DFT results

SnTiPb<sub>2</sub>O<sub>6</sub> (space group I4mm, no. 107) by PW91 -> computed widest gap near the Fermi level 2.156 eV, computed gap between filled and empty levels 2.156 eV
PbGe (space group F-43m) by PBE -> formation energy 0.2 eV per atom
GaInSe<sub>2</sub> (space group P-3m1, no. 164), Pb<sub>In</sub>, 1 in 8 by r2SCAN+D3(BJ) (remark: doubtful: the moment doesn't fit the electron count, so bands are partly filled on this k-mesh) -> net spin moment of the cell 0.757 μB, largest spin moment on one atom 0.120 μB
Zn5S3SeTe (space group Imm2), (010) surface, 5.9 Å film by HSEsol -> computed band gap 2.3 eV
Sr2N (space group R-3m), (11-20) surface, 7.6 Å film by PBE (remark: doubtful: it includes the strain energy of another functional's geometry) -> surface energy 0.5 J/m²
IrCuGe2 (space group Pnnm) by optB88-vdW -> computed band gap 0.0 eV
NiRu3Si8 (space group Pm-3m) by PBE -> formation energy -0.3 eV per atom
bcc vanadium by PBEsol -> lattice constant a 2.960 Å, density 6.525 g/cm³, mean distance to the nearest neighbour 2.563 Å, mean distance from V to its 8 nearest neighbours 2.563 Å [experiment: a = 3.03 Å (bcc), density 6.1 g/cm³ (293 K)]
In<sub>6</sub>PSb<sub>5</sub> (space group Pm, no. 6), Sn<sub>Sb</sub> (site 4 of 5), 1 in 10 by PBEsol -> substitution energy 0.6 eV
CdO (space group F-43m), (110) surface, 5.5 Å film by PET-OMAD-S (machine-learned potential) -> surface energy 0.9 J/m² [experiment: CdO (Fm-3m): mean surface energy 0.5 J/m² (rough surface enthalpy from heat of dissolution of powder, heat of solution calorimetry)]
ZrSn3S8 (space group R-3m), Se substituting for S (next to 3 Sn), 1 in 16 by PBE (remark: doubtful: it includes the strain energy of another functional's geometry) -> substitution energy 0.1 eV
SnCdPt<sub>2</sub> (space group P-6m2, no. 187) by PET-OMAD-S (machine-learned potential) -> formation energy -0.4 eV per atom
AuPd (space group Pm-3m, no. 221) by MACE-MPA-0 (machine-learned potential) -> volume 17 Å³ per atom
SnGe<sub>2</sub> (space group P3m1, no. 156), (11-20) surface, 8.5 Å film, hydrogen-capped by r²SCAN -> ionization potential 4.6 eV
Li (space group Fm-3m), (001) surface, 8.6 Å film by PBEsol -> mean distance to the nearest neighbour 3.048 Å, distance between the film's outermost nuclei 6.532 Å, shortest distance between two atoms 3.048 Å
Hf<sub>2</sub>Ge (space group I4/mcm, no. 140), (101) surface, 10.3 Å film by PBEsol -> density of states within about 0.2 eV of the Fermi level 0.630 states/eV per atom
HgZnS2 (space group R3m) by PBEsol -> formation energy -0.5 eV per atom
LaSi2TaO8 (space group I-4m2), neutral Si vacancy (site 2 of 2), 48-atom cell, from the pure elements by optB88-vdW (remark: doubtful: it includes the strain energy of another functional's geometry) -> formation energy 8.8 eV
CrNb2CN2 (space group Imm2) by r²SCAN -> net magnetic moment 0.4 μB per atom
niobium nitride (space group I4<sub>1</sub>md, no. 109) by HSE06@PBE -> computed band gap 0.9 eV [experiment: NbN (Fm-3m): band gap 0 eV (a metal, no gap)]
alpha-MoSi2 (space group I4/mmm), (110) surface, 13.5 Å film by PBEsol -> density of states at the Fermi level 0.316 states/eV per atom
MoWS<sub>2</sub>Se<sub>2</sub> (space group P3m1, no. 156), Te<sub>S</sub> (next to 3 W), 1 in 8 by HSE06@PBE -> computed widest gap near the Fermi level 1.164 eV, computed gap between filled and empty levels 1.164 eV [experiment: MoWS2Se2 (alloy, P63/mmc): optical gap 1.74 eV (nanostructure, UV-Vis absorbance)]
SiGeO<sub>4</sub> (space group Pnc2, no. 30) by PBEsol -> volume 8 Å³ per atom
rubidium hexafluoroarsenate (space group R-3, no. 148), (11-20) surface, 3.9 Å film by HSE03 -> computed band gap 7.5 eV